Simulation summary

We ran PBEsol on Co4FeRh (Amm2, orthorhombic) and found that its longitudinal speed of sound in a polycrystal is 5.877 km/s, its transverse speed of sound in a polycrystal is 3.110 km/s and its elastic Debye temperature is 462.9 K.
When RuCuP (F-43m) is calculated with LDA, the formation energy is -0.27 eV per atom.
When Fe5W (P-62m, hexagonal) (using the WNi5 cell parameters) is calculated with SevenNet-0 (machine-learned potential) (remark: without LO-TO splitting), the highest zone-center phonon frequency is 259 cm⁻¹.
We ran SevenNet-l3i5+D3(BJ) (machine-learned potential) on Sr2ScO3Cl (P4/nmm) and found that its shear modulus (Hill average) is 42.34 GPa, its Young's modulus (Hill average) is 108.0 GPa, its elastic constant C11 is 141.8 GPa, its elastic constant C12 is 67.94 GPa, its elastic constant C13 is 46.60 GPa and its elastic constant C33 is 120.2 GPa.
We ran HSE06 on AuMgRbS2 (Cmme, orthorhombic) and found that its volume is 26.4 Å³ per atom.
We ran HSEsol on Cu2InO2ScTe2 (P4mm, tetragonal) (under 15 GPa pressure) and found that its computed band gap is 0.00 eV.
We ran rVV10 on ordered ZrSe1.75S0.25 (Cm, monoclinic) and found that its volume is 26.1 Å³ per atom.
When MoTa4 (C2/m, monoclinic) is calculated with PET-OMAD-S (machine-learned potential), the shear modulus (Hill average) is 40.72 GPa, the Young's modulus (Hill average) is 114.0 GPa, the Poisson's ratio (Hill average) is 0.400, the longitudinal speed of sound in a polycrystal is 3.914 km/s, the transverse speed of sound in a polycrystal is 1.601 km/s and the elastic Debye temperature is 209.3 K.
When HfTiO (P3m1) is calculated with SCAN+rVV10, the density of states within about 0.2 eV of the Fermi level is 0.270 states/eV per atom and the mean Fermi velocity is 5.387 10⁵ m/s.
When MgRb2Sb2Sr (P-4m2, tetragonal) is calculated with PBEsol, the volume is 38.5 Å³ per atom.
When LuVN2 (P63/mmc) (on the lattice of LuNbN2) is calculated with PBEsol (remark: without LO-TO splitting), the highest zone-center phonon frequency is 616 cm⁻¹.
When InS5ScTe (P1, triclinic) is calculated with PBEsol, the hole mass (harmonic mean over directions) is 1.529 m_e, the shear modulus (Hill average) is 8.49 GPa, the Young's modulus (Hill average) is 21.70 GPa, the Poisson's ratio (Hill average) is 0.278 and the longitudinal speed of sound in a polycrystal is 2.855 km/s.
We ran r²SCAN on IrNi7Ta4 (C2/m, monoclinic) and found that its formation energy is -0.21 eV per atom.
When Pd2Cu2InSn (I4mm) (+1.6% biaxial strain in the (110) plane, other dimensions held) is calculated with HSE06, the computed band gap is 0.00 eV.
We ran HSE06 on Co2GdLuSi2 (Imma, orthorhombic) and found that its volume is 17.0 Å³ per atom.
We ran PET-OMat-S (machine-learned potential) on MnPt2 (Immm) (remark: not the ground state) and found that its formation energy is -0.31 eV per atom.
When CoIn4Ni3 (Im-3m, cubic) is calculated with MACE-MPA-0 (machine-learned potential), the shear modulus (Hill average) is 42.00 GPa, the Young's modulus (Hill average) is 112.9 GPa, the elastic constant C11 is 149.8 GPa, the elastic constant C12 is 106.0 GPa, the elastic constant C44 is 64.77 GPa and the Poisson's ratio (Hill average) is 0.344.
We ran r2SCAN+SOC on Ta3Sn (Pm-3n) and found that its volume is 18.5 Å³ per atom. Experiment gives it a volume of 18.36 Å³/atom (diffraction).
When defect chalcopyrite Al2CdSe4 (I-4, tetragonal) is calculated with HSE06, the computed smallest direct gap is 3.079 eV. Experiment gives it a band gap of 3.08 eV (13 K, optical energy gap).
When Pt6TaV (Cmmm, orthorhombic) is calculated with r²SCAN, the density of states within about 0.2 eV of the Fermi level is 0.559 states/eV per atom, the spin polarisation near the Fermi level is 28.73 % and the largest spin moment on one atom is 1.519 μB.
We ran HSE06 on Al2AsBP2 (I-4m2, tetragonal) ((001) biaxial strain, ε = -1.6%) and found that its computed band gap is 1.49 eV.
We ran HSE06 on O2S4SrTa2 (C2, monoclinic) (remark: doubtful: the cell and its end members may not have kept one structure) and found that its energy of mixing from SrTa2O6 and SrTa2S6 in the P-31m structure is 0.286 meV/atom.
When NbPt3Ru6Ta2 (C2/m, monoclinic) (under 4 GPa pressure) is calculated with r²SCAN, the density of states within about 0.4 eV of the Fermi level is 0.667 states/eV per atom.
We ran SCAN on SrCaAu2 (Amm2) (remark: doubtful: it includes the strain energy of another functional's geometry) and found that its formation energy is -0.95 eV per atom.
We ran HSE06 on M-type LuTaO4 (C2/c) (-1.6% biaxial strain in the (001) plane) and found that its computed band gap is 5.64 eV.
We ran r²SCAN on Al7As2P4Sb (R3m, rhombohedral) and found that its density is 3.100 g/cm³, its mean distance to the nearest neighbour is 2.408 Å, its lattice constant a is 3.980 Å and its mean distance from the Al site to its 4 nearest neighbours is 2.442 Å.
We ran PBEsol on F4Tl2V (I4/mmm, tetragonal) ((001) biaxial strain, ε = +2.4%) and found that its density of states within about 0.2 eV of the Fermi level is 0.464 states/eV per atom, its spin polarisation near the Fermi level is 78.56 %, its largest spin moment on one atom is 2.143 μB, its energy relative to the unstrained cell is 4.245 meV/atom and its mean in-plane stress, positive in tension is 1.737 GPa.
We ran PBEsol on InTiZr (I4mm, tetragonal) (using the ScZrIn cell parameters) and found that its resistivity times mean free path, ρλ (in the basal plane) is 13.51 10⁻¹⁶ Ω m² and its resistivity times mean free path, ρλ (along c) is 23.24 10⁻¹⁶ Ω m².
When Ru3Si (P4/mmm, tetragonal) is calculated with LDA (VWN), the density of states within about 0.2 eV of the Fermi level is 0.645 states/eV per atom and the mean Fermi velocity is 4.635 10⁵ m/s.
When CdSe (R-3m, rhombohedral) is calculated with r2SCAN+rVV10+SOC, the volume is 29.8 Å³ per atom. Experiment gives CdSe (P63mc) a volume of 28.05 Å³/atom (diffraction).
When α-ZnP2 (P43212) (+3% biaxial strain in the (001) plane) is calculated with r²SCAN, the strain normal to the (001) plane is -2.128 %.
When As2BrClPb4 (P2/m, monoclinic) is calculated with vdW-DF3-opt1, the formation energy is -0.52 eV per atom.